In the lab, CoFe (Pm-3m) shows a bulk modulus of 188 GPa (300 K). According to PBE, B2 CoFe (space group Pm-3m) has an incompressibility of 190 GPa.